Measurements on Mg3P2O8 (farringtonite, P21/c) find a density of 2.76 g/cm³ (calculated from X-ray cell). With DFT (r2SCAN), we obtain for Mg3P2O8 [Cmce, no. 64] an a-axis lattice constant of 5.884 angstrom, a b-axis length of 10.90 angstrom, a cell parameter along the c axis of 7.913 angstrom, a ρ of 3.439 g/cm³ and an average nearest-neighbor distance of 1.650 angstrom.

With hybrid DFT (HSE06), we obtain for ordered Cd0.375Zn0.625S0.75Te0.25 [P3m1, no. 156] ((0001) plane strained biaxially by -1.6%) an a-axis lattice constant of 4.022 angstrom, a cell parameter along the c axis of 27.05 angstrom, a ρ of 4.871 g/cm³, an average nearest-neighbor distance of 2.421 angstrom, a shortest Te–neighbor distance in the first coordination shell of 2.569 angstrom and a distance from Te to its farthest first-shell neighbor of 2.806 angstrom.

With DFT (r2SCAN), we obtain for Fe4AlSi3 [P4/mmm] an a-axis lattice constant of 3.885 angstrom, a cell parameter along the c axis of 5.505 angstrom, a ρ of 6.687 g/cm³, an average nearest-neighbor distance of 2.369 angstrom, a shortest Al–neighbor distance in the first coordination shell of 2.404 angstrom and a distance from Al to its farthest first-shell neighbor of 2.404 angstrom.

With DFT-PBEsol, we obtain for Y2ScAlO6 [R-3] (-1.6% uniaxial strain along [0001]) an a-axis lattice constant of 5.479 angstrom, a cell parameter along the c axis of 12.83 angstrom, a ρ of 5.164 g/cm³, an average nearest-neighbor distance of 1.979 angstrom, a shortest Sc–neighbor distance in the first coordination shell of 2.069 angstrom and a distance from Sc to its farthest first-shell neighbor of 2.069 angstrom.

Calculations on Ta4SnC2As [P-6m2, no. 187] ((0001) plane strained biaxially by +2.4%) with DFT (r2SCAN) yield an a-axis lattice constant of 3.379 angstrom, a cell parameter along the c axis of 12.41 angstrom, a ρ of 12.74 g/cm³, an average nearest-neighbor distance of 2.372 angstrom, a shortest As–neighbor distance in the first coordination shell of 2.664 angstrom and a distance from As to its farthest first-shell neighbor of 2.664 angstrom.

With hybrid DFT (HSE06), we obtain for Ga2Al2BAs5 [R3m, no. 160] an a-axis lattice constant of 3.896 angstrom, a cell parameter along the c axis of 48.00 angstrom, a ρ of 4.571 g/cm³, an average nearest-neighbor distance of 2.335 angstrom, a shortest As–neighbor distance in the first coordination shell of 2.065 angstrom and a distance from As to its farthest first-shell neighbor of 2.467 angstrom.

Calculations on Ti4FeAu3 [P4/mmm, no. 123] ((110) plane strained biaxially by +0.75%) with DFT (r2SCAN) yield an a-axis lattice constant of 2.906 angstrom, a cell parameter along the c axis of 15.02 angstrom, a ρ of 10.98 g/cm³, an average nearest-neighbor distance of 2.731 angstrom, a shortest Fe–neighbor distance in the first coordination shell of 2.530 angstrom and a distance from Fe to its farthest first-shell neighbor of 2.558 angstrom.

In experiments on O2 (γ, Pm-3n) at ambient pressure, the density is 1.34 g/cm³ (crystallographic). With r2SCAN+D3(BJ), we obtain for O [C2/m, no. 12] (1.5 GPa) an a-axis lattice constant of 8.039 angstrom, a b-axis length of 5.790 angstrom, a cell parameter along the c axis of 3.999 angstrom, a ρ of 2.515 g/cm³, an average nearest-neighbor distance of 1.221 angstrom and a shortest O–neighbor distance in the first coordination shell of 1.220 angstrom.

With DFT (r2SCAN), we obtain for VTl2F4 [I4/mmm, no. 139] ((110) plane strained biaxially by -1%) an a-axis lattice constant of 4.140 angstrom, a cell parameter along the c axis of 13.81 angstrom, a ρ of 7.516 g/cm³, an average nearest-neighbor distance of 2.263 angstrom, a shortest V–neighbor distance in the first coordination shell of 2.066 angstrom and a distance from V to its farthest first-shell neighbor of 2.070 angstrom.

Calculations on LaAuSbBi [Pmm2, no. 25] (uniaxial strain ε = -2% along [001]) with DFT (r2SCAN) yield an a-axis lattice constant of 4.593 angstrom, a b-axis length of 4.596 angstrom, a cell parameter along the c axis of 10.31 angstrom, a ρ of 10.17 g/cm³, an average nearest-neighbor distance of 3.084 angstrom and a shortest Bi–neighbor distance in the first coordination shell of 2.974 angstrom.

Calculations on Sc2PdSi2 [C2/m] (-1.2% uniaxial strain along [001]) with DFT (r2SCAN) yield an a-axis lattice constant of 10.08 angstrom, a b-axis length of 4.076 angstrom, a cell parameter along the c axis of 9.425 angstrom, a ρ of 4.886 g/cm³, an average nearest-neighbor distance of 2.547 angstrom and a shortest Pd–neighbor distance in the first coordination shell of 2.421 angstrom.

Calculations on CuAg3Zn2Si2S8 [P1, no. 1] (uniaxial strain ε = +1% along [010]) with DFT (r2SCAN) yield an a-axis lattice constant of 6.343 angstrom, a b-axis length of 6.911 angstrom, a cell parameter along the c axis of 7.324 angstrom, a ρ of 4.296 g/cm³, an average nearest-neighbor distance of 2.238 angstrom and a shortest S–neighbor distance in the first coordination shell of 2.111 angstrom.

Calculations on Ag3AlF8 [C222] with DFT (r2SCAN) yield an a-axis lattice constant of 5.564 angstrom, a b-axis length of 10.59 angstrom, a cell parameter along the c axis of 6.269 angstrom, a ρ of 4.521 g/cm³, an average nearest-neighbor distance of 1.947 angstrom and a shortest F–neighbor distance in the first coordination shell of 1.789 angstrom.

With DFT-PBEsol, we obtain for Sr2MgBi2 [Cmc2_1, no. 36] an a-axis lattice constant of 4.863 angstrom, a b-axis length of 18.06 angstrom, a cell parameter along the c axis of 7.904 angstrom, a ρ of 5.911 g/cm³ and an average nearest-neighbor distance of 3.097 angstrom.

Calculations on MnFeIr2Co2In2 [P-4m2] (P-4m2 order with 33% unlike pairs) with DFT (r2SCAN) yield an a-axis lattice constant of 4.306 angstrom, a cell parameter along the c axis of 6.291 angstrom, a ρ of 12.00 g/cm³ and an average nearest-neighbor distance of 2.618 angstrom.

With DFT (r2SCAN), we obtain for SnGe5SeTe5 [Cm, no. 8] an a-axis lattice constant of 23.30 angstrom, a b-axis length of 4.196 angstrom, a cell parameter along the c axis of 7.270 angstrom, a ρ of 5.885 g/cm³, an average nearest-neighbor distance of 2.775 angstrom and a conventional-cell β of 107.8 deg.

Calculations on Mg3SnF2 [Cmcm, no. 63] (1 GPa) with DFT (r2SCAN) yield an a-axis lattice constant of 7.958 angstrom, a b-axis length of 10.44 angstrom, a cell parameter along the c axis of 4.751 angstrom, a ρ of 3.863 g/cm³, an average nearest-neighbor distance of 2.208 angstrom and an average first-shell bond length around the Mg site of 2.061 angstrom.

Calculations on NaLaNiCuAs2 [P-6m2] (+0.8% biaxial strain in the (0001) plane) with DFT (r2SCAN) yield an a-axis lattice constant of 4.129 angstrom, a cell parameter along the c axis of 16.66 angstrom, a ρ of 5.859 g/cm³, an average nearest-neighbor distance of 2.616 angstrom, a shortest La–neighbor distance in the first coordination shell of 3.043 angstrom and a distance from La to its farthest first-shell neighbor of 3.278 angstrom.

With DFT (r2SCAN), we obtain for MoRuCoSi3 [Pmm2, no. 25] an a-axis lattice constant of 3.853 angstrom, a b-axis length of 3.957 angstrom, a cell parameter along the c axis of 5.717 angstrom, a ρ of 6.481 g/cm³ and an average nearest-neighbor distance of 2.380 angstrom.

Calculations on Ca2WInO6 [Fm-3m, no. 225] (2 GPa) with DFT (r2SCAN) yield an a-axis lattice constant of 8.036 angstrom, a ρ of 6.076 g/cm³, an average nearest-neighbor distance of 2.133 angstrom, a shortest O–neighbor distance in the first coordination shell of 1.939 angstrom, a distance from O to its farthest first-shell neighbor of 2.080 angstrom and a (V − V_0)/V_0 of -1.122 %.

With DFT-PBEsol, we obtain for TiWN2 [P3m1, no. 156] (uniaxial strain ε = +1.6% along [1-100]) an a-axis lattice constant of 3.081 angstrom, a cell parameter along the c axis of 11.60 angstrom, a ρ of 9.153 g/cm³, an average nearest-neighbor distance of 1.942 angstrom, a shortest W–neighbor distance in the first coordination shell of 1.935 angstrom and a distance from W to its farthest first-shell neighbor of 2.089 angstrom.

Calculations on Ti3V2Mn3 [Immm, no. 71] with DFT (r2SCAN) yield an a-axis lattice constant of 2.959 angstrom, a b-axis length of 4.282 angstrom, a cell parameter along the c axis of 16.71 angstrom, a ρ of 6.433 g/cm³ and an average nearest-neighbor distance of 2.431 angstrom.

With DFT (r2SCAN), we obtain for Hf3TaAl2C2 [P3m1, no. 156] an a-axis lattice constant of 3.202 angstrom, a cell parameter along the c axis of 14.27 angstrom, a ρ of 10.41 g/cm³ and an average nearest-neighbor distance of 2.407 angstrom.

Calculations on In3As2Sb [Immm, no. 71] ((001) plane strained biaxially by +2%) with DFT (r2SCAN) yield an a-axis lattice constant of 4.113 angstrom, a b-axis length of 5.968 angstrom, a cell parameter along the c axis of 12.35 angstrom, a ρ of 6.752 g/cm³, an average nearest-neighbor distance of 2.838 angstrom and a shortest As–neighbor distance in the first coordination shell of 2.787 angstrom.

Calculations on Ge2Te3 [P-31m] (+0.5% uniaxial strain along [0001]) with r2SCAN+rVV10 yield an a-axis lattice constant of 6.939 angstrom, a cell parameter along the c axis of 7.110 angstrom, a ρ of 5.914 g/cm³, an average nearest-neighbor distance of 2.617 angstrom, a shortest Ge–neighbor distance in the first coordination shell of 2.415 angstrom and a distance from Ge to its farthest first-shell neighbor of 2.933 angstrom.

With DFT (r2SCAN), we obtain for AgCu8 [I4/mmm, no. 139] an a-axis lattice constant of 2.648 angstrom, a cell parameter along the c axis of 31.21 angstrom, a ρ of 9.349 g/cm³, an average nearest-neighbor distance of 2.517 angstrom and a minimum nearest-neighbour distance for Ag of 2.648 angstrom.

In the lab, unstrained CdSiP2 (I-42d) shows a density of 3.97 g/cm³ (298 K, pycnometry). In the lab, unstrained CdSiP2 (tetragonal, I-42d) shows a = 5.678, c = 10.423 Å. With hybrid DFT (HSE06), we obtain for CdSiP2 chalcopyrite ((001) plane strained biaxially by +1.5%) an a-axis lattice constant of 5.779 angstrom, a cell parameter along the c axis of 10.29 angstrom, a ρ of 3.912 g/cm³, an average nearest-neighbor distance of 2.343 angstrom, a shortest Cd–neighbor distance in the first coordination shell of 2.589 angstrom and a distance from Cd to its farthest first-shell neighbor of 2.589 angstrom.

Experimentally, ScVO4 (I41/amd) has a density of 3600 kg/m³. Calculations on scheelite ScVO4 with hybrid DFT (HSE06) yield an a-axis lattice constant of 4.848 angstrom, a cell parameter along the c axis of 10.65 angstrom, a ρ of 4.241 g/cm³, an average nearest-neighbor distance of 1.797 angstrom, a shortest O–neighbor distance in the first coordination shell of 1.717 angstrom and a distance from O to its farthest first-shell neighbor of 1.717 angstrom.

With DFT (r2SCAN), we obtain for SnWO5 [C2, no. 5] an a-axis lattice constant of 12.73 angstrom, a b-axis length of 4.845 angstrom, a cell parameter along the c axis of 5.563 angstrom, a ρ of 7.607 g/cm³, an average nearest-neighbor distance of 1.902 angstrom and a conventional-cell β of 103.2 deg.

In experiments on Zn3P2O8 (monoclinic), the density is 4 g/cm³ (288 K). With hybrid DFT (HSE06), we obtain for Zn3P2O8 [P-1] an a-axis lattice constant of 4.956 angstrom, a b-axis length of 5.182 angstrom, a cell parameter along the c axis of 6.561 angstrom, a ρ of 4.316 g/cm³, an average nearest-neighbor distance of 1.633 angstrom and a shortest P–neighbor distance in the first coordination shell of 1.519 angstrom.

In experiments on unstrained PdCu4 (P42/m), a = 5.826, c = 7.328 Å (diffraction). Calculations on PdCu4 [P42/m] (-1.2% biaxial strain in the (001) plane) with DFT (r2SCAN) yield an a-axis lattice constant of 5.768 angstrom, a cell parameter along the c axis of 7.319 angstrom, a ρ of 9.837 g/cm³, an average nearest-neighbor distance of 2.530 angstrom, a shortest Pd–neighbor distance in the first coordination shell of 2.551 angstrom and a distance from Pd to its farthest first-shell neighbor of 2.693 angstrom.

With DFT (r2SCAN), we obtain for Cr8Ru [I4/mmm, no. 139] ((001) plane strained biaxially by +1.5%) an a-axis lattice constant of 8.678 angstrom, a cell parameter along the c axis of 2.818 angstrom, a ρ of 8.091 g/cm³, an average nearest-neighbor distance of 2.425 angstrom, a shortest Ru–neighbor distance in the first coordination shell of 2.550 angstrom and a distance from Ru to its farthest first-shell neighbor of 2.910 angstrom.